Simulation summary

Within GGA-PBE, HfTiN (space group Cmmm) (+2.4% axial strain in the [001] direction) is found to have an average volume per atom of 14.2 Å³/atom.

Within WC, Ta₃Nb₄N₇ (space group I4/mmm) (I4/mmm site ordering, fraction of unlike pairs = 57%) is found to have a calculated bandgap energy of 0.00 eV.

Within r2SCAN meta-GGA, RhCu (space group Cmmm) is found to have a density of states within about 0.2 eV of the Fermi energy of 1.198 states/eV per atom and a Fermi velocity averaged over the Fermi surface of 3.656 10⁵ m/s.

iron(III) niobate (FeNbO₄) (space group F222) was studied in GGA-PBEsol, where its average volume per atom equals 12.1 Å³/atom. Measurements on FeNbO4 (P2/c) find a volume of 10.82 Å³/atom (diffraction).

Co₃NiSi₈ (space group R3̄m) ((0001) biaxial strain, ε = +2%) was studied in PW91, where its density of states within about 0.4 eV of the Fermi energy equals 0.300 states/eV per atom.

Within GGA-PBE, Ni₂AlFe (space group P4/mmm) (-1.5% axial strain in the [001] direction) is found to have a length of lattice vector a of 2.694 Å, a lattice constant c of 6.478 Å, a mass per unit volume of 7.071 g cm⁻³, an average nearest-neighbor distance of 2.490 Å, a shortest bond length from Fe to its first coordination sphere of 2.522 Å and a first-shell Fe bond distance (max.) of 2.694 Å.

Within GGA-PBE, Bi₂SbS₃ (space group P3̄m1) (remark: doubtful) is found to have an electronic density of states at the Fermi level N(EF) of 0.595 states/eV per atom.

Within HSE06 hybrid DFT, magnesium carbonate (MgCO₃) (space group R3̄c) (lattice parameters set to MgSiO₃ values) is found to have a calculated bandgap energy of 7.08 eV.

Within r2SCAN meta-GGA, a 2D sheet of ordered InSe₀.₇₅S₀.₂₅ (remark: doubtful) is found to have a harmonic average of the effective mass of holes over crystal directions of 3.347 m₀.

Sr₂AlFeO₆ (space group P4/mmm) was studied in HSEsol, where its largest atomic spin magnetic moment equals 2.946 μ_B.

SrAl₂HfO₆ (space group P4/mmm) (at 5 gigapascals) was studied in GGA-PBEsol, where its calculated direct band gap equals 2.793 eV.

Within GGA-PBEsol, ordered Sc₀.₆In₀.₄N (space group R3̄m) ((0001) biaxial strain, ε = +2.4%) is found to have an out-of-plane strain ε⊥ for the (0001) orientation of -1.306 %.

L10 NiZn (+0.5% axial strain in the [110] direction) was studied in r2SCAN meta-GGA, where its density of states within about 0.2 eV of the Fermi energy equals 0.289 states/eV per atom.

Within GFN1-xTB (tight binding), CSi3 (space group P3m1) (+1% uniaxial strain along [0001]) (remark: without LO-TO splitting) is found to have an ω_max(Γ) of 614 1/cm.

Ni₂AgAl (space group Fm3̄m) (lattice parameters set to Ni₂GaAl values) was studied in GGA-PBEsol, where its net spin moment equals 0.00 Bohr magnetons per atom.

CuZn₄ (space group C2/m) was studied in GGA-PBE, where its length of lattice vector a equals 16.64 Å, its unit-cell edge length b equals 2.738 Å, its lattice constant c equals 6.422 Å, its mass per unit volume equals 7.700 g cm⁻³, its average nearest-neighbor distance equals 2.611 Å and its conventional unit-cell parameter β equals 106.6 °.